First-principles data

intermetallic K3Au5Tl (Imma, orthorhombic), axes a < c < b by r²SCAN → a 5.629 Å, unit cell dimension b 19.933 Å, unit-cell edge length c 8.462 Å; vs experiment: a = 5.595, b = 19.706, c = 8.43 Å (293 K, diffraction, on the paper's own axes)
adsorbate-free α-Al2O3(0001), etch step Br2(g) → Br (on 1 Al) + Br (on 1 O) (Br2 breaking its Br-Br bond), 1.37 nm² cell by transition-state theory on rev-vdW-DF2//r2SCAN+rVV10 (remark: not checked against measurements) → log₁₀ of the barrier-crossing rate (s⁻¹ per free site) from the gas phase at 600 °C and 1 Torr 3.8, log10(k/s⁻¹) for barrier crossing from the adsorbed state at 25 °C 5.7, log10(k/s⁻¹) for barrier crossing from the adsorbed state at 250 °C 8.6, log10(k/s⁻¹) for barrier crossing from the adsorbed state at 600 °C 10.1
a 6-atom Pt cluster on W(110), unreacted with the surface by r2SCAN+rVV10 (remark: this method missed its lab check) → energy of the heaped or upright form less the flat-lying form 2.45 eV
amorphous Ta2O5 with 4.7 OH per nm², HfCl4 adsorbed on a full inhibitor layer of butylphosphonic acid (bound by BuPO3H2 + OH* → PC4H10O3* + H2O; 4.7 per nm²), less one molecule per cell,, 1.27 nm² cell by r2SCAN+rVV10 (remark: not checked against measurements; includes a rearrangement of the surface; one patch of a glass that a learned potential made; the reference layer relaxed to a lower form; the slab has a lower form) → molecular adsorption energy (negative if bound) -1.67 eV
alpha-quartz SiO2 (P3221), interstitial O next to interstitial O, charge -1, spin 1/2, about C1 symmetry, nucleus: Si with 5 O at 1.63 to 1.97 Å, 2.72 Å from the atom with the most spin by r2SCAN on HSE06 geometries → spin density integrated over the atom's Voronoi cell -0.002 electrons
3-atom Cu cluster on the bare GaAs(110) surface, lowest form found, unreacted with the surface by r2SCAN+rVV10 (remark: this method missed its lab check; an atom lies within the surface) → reaction energy for cluster(N) → cluster(N−1) + isolated adatom, all adsorbed 0.36 eV
gas-phase dissociative attachment (e + SnCl3(NiPr2) → NiPr2 + SnCl3⁻) by PBE0-D3(BJ)//ωB97X-D3(BJ) (remark: not checked against measurements) → thermodynamic threshold energy at 0 K -1.61 eV
monoclinic HfO2 (P21/c), Ta on Hf's site, charge +1, no free-carrier scattering, 1e20 defects/cm³, axes a < b < c by PBEsol (partly with r2SCAN force constants) + T-matrix and Boltzmann transport (remark: the same calculation in r2SCAN missed its lab check on dopants that give free carriers; the defect's scattering is probably a little low; the change in the bonds probably reaches beyond the atoms calculated; the host's anharmonic force constants fit less well than usual) → κph (∥ a, 300 K) 12.8 W/mK, κph (∥ b, T = 300 K) 14.8 W/mK, lattice thermal conductivity κL along c* at 300 K 11.1 W/mK